Formula & Symmetry & Case & Functional & Remark & Result & expt. \\
\hline
delafossite CuAlO2 & R-3m, No. 166 & +1% biaxial strain in the (10-10) plane & PET-OMat-S+D3(BJ) (machine-learned potential) & - & V/N 10 Å^3/atom & unstrained CuAlO2 (R-3m): volume 10.04 Å³/atom (diffraction) \\
Y3Li2Ag & P4/mmm & - & r2SCAN+D3(BJ)+SOC & - & DOS within ~0.2 eV of EF 0.811 states/eV per atom & - \\
ScZr3 & Pmm2, No. 25 & on the lattice of YZr3 & PBEsol & doubtful: the average over energy may be far from the value at the Fermi level itself, and can even change the other way & DOS within ~0.2 eV of EF 1.007 states/eV per atom; average Fermi velocity 2.349 10⁵ m/s & - \\
Cu2CaGeSe4 & I-42m & - & LAK & - & calculated min. direct gap 1.260 eV & - \\
PbS2 & P63mc, No. 186 & - & r2SCAN+D3(BJ) & - & V/N 24 Å^3/atom & - \\
PtPd2 & Cmcm, No. 63 & on the lattice of PtNi2 & HSE03 & - & DOS within ~0.2 eV of EF 1.172 states/eV per atom & - \\
NbRhCo4 & F-43m, No. 216 & - & PBEsol & - & V/N 12 Å^3/atom & - \\
BaSrIn & F-43m, No. 216 & - & PET-MAD-S 1.6 (machine-learned potential) & - & compression modulus 16 GPa & - \\
In2GaAlSb4 & Cm, No. 8 & - & r2SCAN+D3(BJ) & - & direction-averaged hole mass mh (harmonic mean) 0.069 m0 & - \\
Sr2GeO4 & I4/mmm & - & HSE06 & - & calculated VBM–CBM gap 4.6 eV & - \\
SrZrAs2O8 & C2/m, No. 12 & at 12 GPa & r²SCAN & - & softest optical mode frequency at q = 0 (negative if unstable) -70.34 cm^-1; mean electronic dielectric constant ε∞ 3.440; direction-averaged n(0) 1.855 & - \\
Ag2Cd2I5Cl & Cm & - & HSE06 & - & calculated VBM–CBM gap 2.8 eV & - \\
MoTe2 & P-6m2, No. 187 & +2% biaxial strain in the (0001) plane & rev-vdW-DF2 & - & V/N 29 Å^3/atom & unstrained MoTe2 (P63/mmc): volume 24.96 Å³/atom (diffraction) \\
ZrAuGe & P-6m2, No. 187 & - & PBEsol & - & elastic modulus C33 157.9 GPa; elastic modulus C44 71.43 GPa; highest Γ-point phonon frequency of the simulation cell 219.3 cm^-1; Poisson's ratio from the Hill-averaged bulk and shear moduli 0.338; longitudinal wave velocity of the polycrystalline aggregate 4.298 km s⁻¹; polycrystalline transverse sound velocity 2.129 km s⁻¹ & - \\
Ba2GaO3Cl & P4/nmm, No. 129 & - & PBEsol & - & direction-averaged hole mass mh (harmonic mean) 1.712 m0; isotropic shear modulus μ (Hill approximation) 37.11 GPa; VRH Young's modulus 94.52 GPa; elastic modulus C11 125.8 GPa; elastic modulus C12 82.67 GPa & - \\
ZrSi3C4 & P-4m2, No. 115 & - & SevenNet-0 (machine-learned potential) & - & formation energy -0.2 eV atom⁻¹ & - \\